Computed values

monoclinic PtPdNi₂Ge₄ (No. 6), under biaxial strain of -2.4% in the (001) plane
functional: PBEsol
unit-cell edge length a: 5.408 Å
length of lattice vector b: 3.438 Å
unit-cell edge length c: 6.127 Å
calculated density: 10.34 g/cc
average nearest-neighbor distance: 2.378 Å
shortest bond length from Ge to its first coordination sphere: 2.354 Å

W3Mo (R-3m), +2% biaxial strain in the (0001) plane
functional: r2SCAN
unit-cell edge length a: 9.140 Å
unit-cell edge length c: 2.703 Å
calculated density: 16.50 g/cc
average nearest-neighbor distance: 2.703 Å
shortest bond length from W to its first coordination sphere: 2.703 Å
longest W–X distance (X = first-shell neighbor): 2.788 Å

WMo6 (Fmmm), -3% biaxial strain in the (010) plane
functional: PBEsol
unit-cell edge length a: 3.038 Å
length of lattice vector b: 4.552 Å
unit-cell edge length c: 30.13 Å
calculated density: 12.11 g/cc
average nearest-neighbor distance: 2.631 Å
shortest bond length from W to its first coordination sphere: 2.647 Å

InGa2B2P5 (I-4m2)
functional: PBEsol
unit-cell edge length a: 3.578 Å
unit-cell edge length c: 26.85 Å
calculated density: 4.163 g/cc
average nearest-neighbor distance: 2.179 Å
shortest bond length from P to its first coordination sphere: 2.068 Å
longest P–X distance (X = first-shell neighbor): 2.311 Å

trigonal PbIrPAs (No. 156), under biaxial strain of -1% in the (0001) plane
functional: r2SCAN
unit-cell edge length a: 3.693 Å
unit-cell edge length c: 8.360 Å
calculated density: 8.498 g/cc
average nearest-neighbor distance: 2.411 Å
shortest bond length from P to its first coordination sphere: 2.231 Å
longest P–X distance (X = first-shell neighbor): 2.231 Å

rhombohedral ordered InP₀.₅Sb₀.₅ (No. 160)
functional: PBEsol
unit-cell edge length a: 4.379 Å
unit-cell edge length c: 21.58 Å
calculated density: 5.316 g/cc
average nearest-neighbor distance: 2.619 Å

tetragonal LaYAl₂O₆ (No. 123), +0.8% strain applied along the [001] axis
functional: PBEsol
unit-cell edge length a: 5.261 Å
unit-cell edge length c: 3.748 Å
calculated density: 6.047 g/cc
average nearest-neighbor distance: 2.016 Å
shortest bond length from Al to its first coordination sphere: 1.860 Å
longest Al–X distance (X = first-shell neighbor): 1.874 Å

TaNbCN (P3m1), +2.4% biaxial strain in the (0001) plane
functional: PBEsol
unit-cell edge length a: 3.082 Å
unit-cell edge length c: 5.369 Å
calculated density: 11.28 g/cc
average nearest-neighbor distance: 2.219 Å
shortest bond length from Nb to its first coordination sphere: 2.216 Å
longest Nb–X distance (X = first-shell neighbor): 2.249 Å

anatase (TiO₂), under biaxial strain of -0.75% in the (001) plane
functional: PBEsol
unit-cell edge length a: 3.744 Å
unit-cell edge length c: 9.667 Å
calculated density: 3.914 g/cc
average nearest-neighbor distance: 1.920 Å
shortest bond length from O to its first coordination sphere: 1.920 Å
longest O–X distance (X = first-shell neighbor): 1.992 Å
observed: unstrained TiO2 (anatase, I41/amd): a = 3.784, c = 9.507 Å, density 3.9 g/cm³ (theoretical density)

orthorhombic ordered Ta₀.₅Nb₀.₅O₂ (No. 65), under 4 GPa pressure
functional: PBE
unit-cell edge length a: 7.000 Å
length of lattice vector b: 7.008 Å
unit-cell edge length c: 2.889 Å
calculated density: 7.918 g/cc
average nearest-neighbor distance: 2.016 Å

tetragonal BaAl₂ZrO₆ (No. 123)
functional: PBEsol
unit-cell edge length a: 3.742 Å
unit-cell edge length c: 7.463 Å
calculated density: 6.014 g/cc
average nearest-neighbor distance: 1.998 Å

Mo2Re (Fmmm), -2% biaxial strain in the (001) plane
functional: PBEsol
unit-cell edge length a: 3.039 Å
length of lattice vector b: 4.319 Å
unit-cell edge length c: 13.48 Å
calculated density: 14.20 g/cc
average nearest-neighbor distance: 2.640 Å
shortest bond length from Mo to its first coordination sphere: 2.640 Å

MoSiC2 (P63mc), +1% biaxial strain in the (0001) plane
functional: PBEsol
unit-cell edge length a: 3.123 Å
unit-cell edge length c: 11.05 Å
calculated density: 5.267 g/cc
average nearest-neighbor distance: 1.935 Å
shortest bond length from Si to its first coordination sphere: 1.889 Å
longest Si–X distance (X = first-shell neighbor): 1.941 Å

monoclinic ordered Sc₀.₅In₀.₁₂₅Al₀.₂₅Ga₀.₁₂₅N (No. 10), -1% strain applied along the [010] axis
functional: PBEsol
unit-cell edge length a: 5.394 Å
length of lattice vector b: 3.054 Å
unit-cell edge length c: 10.28 Å
calculated density: 5.277 g/cc
average nearest-neighbor distance: 2.140 Å
shortest bond length from N to its first coordination sphere: 2.062 Å

trigonal CoAg₂Cu₅ (No. 156), -2.25% strain applied along the [11̄00] axis
functional: PBE
unit-cell edge length a: 2.642 Å
unit-cell edge length c: 17.43 Å
calculated density: 9.176 g/cc
average nearest-neighbor distance: 2.568 Å
shortest bond length from Co to its first coordination sphere: 2.532 Å
longest Co–X distance (X = first-shell neighbor): 2.789 Å

tetragonal CuSnP₂ (No. 122)
functional: PBE
unit-cell edge length a: 5.565 Å
unit-cell edge length c: 11.21 Å
calculated density: 4.669 g/cc
average nearest-neighbor distance: 2.356 Å

hexagonal W₃HfS₈ (No. 187), under biaxial strain of -2% in the (0001) plane
functional: PBE+D3(BJ)
unit-cell edge length a: 3.170 Å
unit-cell edge length c: 24.32 Å
calculated density: 7.740 g/cc
average nearest-neighbor distance: 2.425 Å
shortest bond length from Hf to its first coordination sphere: 2.472 Å
longest Hf–X distance (X = first-shell neighbor): 2.472 Å

orthorhombic RbScCoF₆ (No. 74)
functional: PBE+U
unit-cell edge length a: 7.436 Å
length of lattice vector b: 7.707 Å
unit-cell edge length c: 10.86 Å

SnSi6C7 (R3m), -2.25% uniaxial strain along [0001]
functional: PBEsol
unit-cell edge length a: 3.157 Å
unit-cell edge length c: 53.07 Å
calculated density: 4.037 g/cc
average nearest-neighbor distance: 1.872 Å
shortest bond length from Si to its first coordination sphere: 1.819 Å
longest Si–X distance (X = first-shell neighbor): 1.918 Å

rhombohedral ordered MgSi₀.₅Ge₀.₅O₃ (No. 146), under biaxial strain of +1% in the (0001) plane
functional: LDA
unit-cell edge length a: 4.870 Å
unit-cell edge length c: 13.41 Å
calculated density: 4.436 g/cc
average nearest-neighbor distance: 1.849 Å
shortest bond length from Si to its first coordination sphere: 1.773 Å
longest Si–X distance (X = first-shell neighbor): 1.843 Å

orthorhombic PbSnO₂ (No. 51)
functional: PBE+D3(BJ)
unit-cell edge length a: 5.556 Å
length of lattice vector b: 5.550 Å
unit-cell edge length c: 4.947 Å
calculated density: 7.792 g/cc
average nearest-neighbor distance: 2.255 Å

rutile VO₂ (No. 136), non-spin-polarized
functional: PBE
unit-cell edge length a: 4.618 Å
unit-cell edge length c: 2.782 Å
calculated density: 4.644 g/cc
average nearest-neighbor distance: 1.915 Å
observed: VO2 (C4 (rutile type), P42/mnm): density 4.65 g/cm³; VO2 (rutile, P42/mnm): a = 4.555, c = 2.851 Å (metallic phase, above 340 K)

HfSnS₂Te₂, 2D sheet, +1.5% in-plane uniaxial strain perpendicular to the shortest lattice vector
functional: PBEsol
unit-cell edge length a: 3.715 Å
length of lattice vector b: 6.897 Å
average nearest-neighbor distance: 2.642 Å
height difference Δz between the highest and lowest atoms: 3.260 Å
shortest bond length from Te to its first coordination sphere: 2.902 Å
longest Te–X distance (X = first-shell neighbor): 2.968 Å

orthorhombic Tm₂CoB₂ (No. 62)
functional: PBE
unit-cell edge length a: 6.227 Å
length of lattice vector b: 5.073 Å
unit-cell edge length c: 10.21 Å

monoclinic SiO₂ (No. 5), under 2.5 GPa pressure
functional: PBE
unit-cell edge length a: 7.551 Å
length of lattice vector b: 11.93 Å
unit-cell edge length c: 4.893 Å
calculated density: 1.998 g/cc
average nearest-neighbor distance: 1.621 Å
shortest bond length from O to its first coordination sphere: 1.605 Å
observed: SiO2 (phase not stated) at ambient pressure: density 2.66 g/cm³ (specific gravity)

orthorhombic Cu₅NiSn₂ (No. 38), under 2.5 GPa pressure
functional: PBEsol
unit-cell edge length a: 4.234 Å
length of lattice vector b: 5.358 Å
unit-cell edge length c: 9.410 Å
calculated density: 9.550 g/cc
average nearest-neighbor distance: 2.561 Å
shortest bond length from Cu to its first coordination sphere: 2.515 Å

monoclinic Nb₄AlN₅ (No. 12)
functional: r2SCAN
unit-cell edge length a: 10.32 Å
length of lattice vector b: 3.059 Å
unit-cell edge length c: 7.488 Å
calculated density: 7.520 g/cc
average nearest-neighbor distance: 2.065 Å
angle β between the conventional lattice vectors a and c: 118.9 degrees

trigonal PbAs₂O₆ (No. 162), under 5 GPa pressure
functional: PBEsol
unit-cell edge length a: 4.871 Å
unit-cell edge length c: 5.355 Å
calculated density: 6.835 g/cc
average nearest-neighbor distance: 1.910 Å
shortest bond length from O to its first coordination sphere: 1.838 Å
longest O–X distance (X = first-shell neighbor): 1.838 Å
observed: PbAs2O6 (P-31m) at ambient pressure: density 6.42 g/cm³ (288 K); PbAs2O6 (PbSb2O6 type, P-31m) at ambient pressure: a = 4.87, c = 5.49 Å

La2CoNiO6 (R-3)
functional: PBE+U
unit-cell edge length a: 5.543 Å
unit-cell edge length c: 13.16 Å

rhombohedral TlBiS₂ (No. 166)
functional: r2SCAN
unit-cell edge length a: 4.121 Å
unit-cell edge length c: 22.28 Å
calculated density: 7.261 g/cc
average nearest-neighbor distance: 2.937 Å
observed: a = 4.104, c = 21.872 Å (295 K, diffraction)

orthorhombic FeCoPdCu (No. 47), under biaxial strain of +3% in the (001) plane
functional: PBEsol
unit-cell edge length a: 3.587 Å
length of lattice vector b: 3.748 Å
unit-cell edge length c: 3.688 Å
calculated density: 9.535 g/cc
average nearest-neighbor distance: 2.572 Å
shortest bond length from Pd to its first coordination sphere: 2.572 Å

monoclinic Li₂VO₂ (No. 12)
functional: PBEsol
unit-cell edge length a: 5.150 Å
length of lattice vector b: 3.121 Å
unit-cell edge length c: 5.259 Å
calculated density: 3.805 g/cc
average nearest-neighbor distance: 1.911 Å
angle β between the conventional lattice vectors a and c: 90.58 degrees